Calculated properties

According to SevenNet-l3i5 (machine-learned potential), ZrCo6Ge3Si3 in #187 (-1% biaxial strain in the (0001) plane) has a cell volume per atom of 12.5 Å³/atom.

At the GGA-PBEsol level, Pb2ZrNbO6 in P4/mmm shows a cell volume per atom of 13.7 Å³/atom.

At the PBE+D3(BJ) level, CdHgI4 in #115 shows a cell volume per atom of 40.3 Å³/atom.

At the GGA-PBEsol level, AlB2-type yttrium diboride in #191 (-0.75% uniaxial strain along [1-100]) shows a cell volume per atom of 11.7 Å³/atom. In experiments on unstrained YB2 (P6/mmm), the volume is 11.98 Å³/atom (diffraction).

At the DFT-LDA level, TaMoCo6 in #123 (remark: doubtful) shows a cell volume per atom of 11.0 Å³/atom.

At the PET-OMat-S (machine-learned potential) level, ScInGe2Al2O8 in #6 (at 3 GPa) shows a cell volume per atom of 11.8 Å³/atom.

According to rev-vdW-DF2, ZrTaSe2Te2 in #187 has a cell volume per atom of 25.6 Å³/atom.

According to DFT-LDA, Na2TiMoO6 in #146 (+3% biaxial strain in the (0001) plane) has a cell volume per atom of 11.3 Å³/atom.